First-principles data

r2SCAN meta-GGA run on brucite H2MgO2 finished: cell volume per atom = 8 Å³ per atom; vs observed: volume 8.15 Å³/atom (diffraction)
HSE06 hybrid DFT run on SnNBr (space group Pmmn) finished: calculated band-gap energy = 2.3 eV
a learned potential, harmonic, on a structure that the potential relaxed and DFT didn't run on GdH3Os (space group Pm-3m, no. 221), element: H finished: lowest Γ-point optical phonon frequency from a machine-learned potential (negative if imaginary) = 98 cm⁻¹, highest Γ-point phonon frequency without LO-TO splitting (machine-learning potential) = 1256 cm⁻¹, lowest cell-doubling zone-boundary phonon frequency (MLIP, imaginary modes shown as negative) = -26 cm⁻¹, imaginary soft-mode frequency from an ML potential (most negative value, 0 if none) = -26 cm⁻¹, maximum phonon frequency (machine-learning potential) = 1504 cm⁻¹
r2SCAN meta-GGA run on IrSbZr (space group F-43m, no. 216) finished: electron DOS mass = 0.95 mₑ, minimum directional electron effective mass = 0.44 mₑ, heaviest principal electron mass = 0.44 mₑ, splitting between the lowest and next conduction bands at the conduction band minimum = 0.19 eV, density of states effective mass of holes mdh = 2.16 mₑ, lowest hole effective mass in any crystal direction = 0.59 mₑ
r2SCAN meta-GGA run on HoIn2Li (space group Cmcm, no. 63) (remark: 4f moments left out) finished: net magnetization = 0.0 μB per atom
r²SCAN+rVV10 with independent particles and HSE06's gap, where absorption reaches 1 per μm run on CdCsSb (space group P63/mmc, no. 194) finished: photon energy at α = 1 × 10⁴ cm⁻¹ = 0.76 eV
r2SCAN meta-GGA run on NPa (space group Fm-3m, no. 225) finished: cell volume per atom = 15 Å³ per atom
r2SCAN meta-GGA run on ordered Ba2Hg0.5Cd0.5As2 (space group Cm, no. 8) finished: electron effective mass = 0.18 mₑ
r2SCAN meta-GGA run on AlIr2Mg (space group Fm-3m, no. 225) finished: ρph(300 K) along the best-conducting direction (r2SCAN) = 2.11 μΩ cm, maximum-to-minimum directional resistivity ratio from the r²SCAN functional = 1, phonon contribution to the electrical resistivity at 77 K (Ziman formula) = 0.33 μΩ cm, temperature coefficient of resistivity (TCR) due to electron-phonon scattering at 300 K, calculated with r2SCAN = 0.372 % per K, Drude relaxation time at 300 K (r2SCAN) = 43.0 fs, r2SCAN plasma frequency = 7.34 eV
r²SCAN, from the Fermi surface run on PdTh (space group Cmcm, no. 63) finished: average plasma frequency ωp = 4.26 eV
GGA-PBEsol run on AlMg2Y3 (space group P-3m1, no. 164) finished: ΔHf = -0.2 eV atom⁻¹
r²SCAN+rVV10 run on CaNPd (space group P4/nmm, no. 129) finished: ΔHf = -0.4 eV atom⁻¹
HSE06 hybrid DFT run on ordered Ta0.5Nb0.5SeCl (space group Pmn21, no. 31) finished: calculated band-gap energy = 1.3 eV
r2SCAN meta-GGA run on As2CaCu4 (space group R-3m, no. 166) finished: theoretical density = 6.65 g/cm^3, E_compound − E_competing phases = 15 meV per atom, cohesive energy of the solid = 3.75 eV atom⁻¹, electronic density of states at the Fermi level N(EF) = 0.19 per eV per atom
r2SCAN meta-GGA run on ilmenite-type CuO3V (space group R-3, no. 148) finished: net magnetization = 0.0 μB per atom
r2SCAN meta-GGA run on Ge3Ir2Lu3 (space group Cmcm, no. 63) finished: theoretical density = 12.29 g/cm^3, E_compound − E_competing phases = 2 meV per atom, cohesive energy of the solid = 5.84 eV atom⁻¹, electronic density of states at the Fermi level N(EF) = 0.35 per eV per atom
r²SCAN+rVV10 run on AlBa2LiS4 (space group P21/m, no. 11) finished: highest hole effective mass in any crystal direction = 8.89 mₑ, VB1–VB2 splitting at the VBM = 0.21 eV, min[E_CB2(k) − E_CB1(k)] for k near the CBM = 1.08 eV, smallest energy separation to the next band among states near the valence band maximum = 0.09 eV
GGA-PBEsol run on CuLuSi (space group P63mc, no. 186) finished: calculated band-gap energy = 0.0 eV
r2SCAN meta-GGA run on NaOSbSr2 (space group Pmma, no. 51) finished: cell volume per atom = 25 Å³ per atom
r²SCAN+rVV10 run on Au2Br4Zn (space group Ima2, no. 46) finished: ΔHf = -0.4 eV atom⁻¹
the Bethe-Salpeter equation (on r²SCAN's bands) run on LuO3Sb (space group R-3, no. 148), gap: G0W0 finished: BSE binding energy of the lowest singlet exciton = 0.744 eV, energy of the first bright exciton relative to the lowest singlet exciton = 0.000 meV, total oscillator strength of the first bright excitonic transition = 3.72 per nm³, oscillator strength of the first bright exciton along its strongest polarization direction = 5.6 per nm³, E(S1) − E(T1) = 620.8 meV
r²SCAN+rVV10 run on ordered K0.5Li0.5NbO3 (space group P4mm, no. 99) finished: net magnetization = 0.0 μB per atom
r2SCAN meta-GGA run on CFO3SrTl (space group P-6m2, no. 187) finished: electronic contribution to the dielectric constant from r2SCAN = 2.97
r²SCAN+rVV10 run on ThTcAl (space group Imma) finished: net magnetization = 0.0 μB per atom